We ran r²SCAN on the (110) surface of ZrAu2Hg (space group Fm-3m) and found that its E_surf is 1.21 J/m^2.
We ran r2SCAN+rVV10 on InTiSBr5 (space group P-1) and found that its volume is 28.5 Å³ per atom.
We ran GGA-PBE on Cs1 Ge1 Ir1 (space group #129) and found that its enthalpy of formation is -0.27 eV/atom.
We ran r²SCAN on Li4MgTe3 (space group Ibca) and found that its net magnetization is 0.00 μ_B/atom.
We ran GGA-PBEsol on F6 Ga1 Tl1 (space group #148) and found that its volume is 13.7 Å³ per atom.
We ran r2SCAN+rVV10 on Nb3Rh2Bi2 (space group I4/mmm) and found that its theoretical density is 10.39 g/cm^3, its energy of cohesion is 5.41 eV/atom and its total DOS at the Fermi energy is 0.631 per eV per atom.
We ran HSE on GeI2 (germanium diiodide) (space group #166) and found that its calculated energy band gap is 2.59 eV. Experimentally, GeI2 (P-3m1) has a band gap of 2.59 eV (optical measurement).
When As1 I1 La4 O4 (space group #12) is calculated with a learned potential, on a structure that the potential relaxed and DFT didn't, the mean atomic volume of the structure optimised with a machine-learned potential and not with DFT is 21.30 Å³ per atom, the MLFF formation energy E_form of the MLFF-optimised structure without DFT re-optimisation is -3.147 eV/atom and the ML-potential decomposition energy (negative if stable, structure relaxed by the potential and not by DFT) is 12 meV/atom.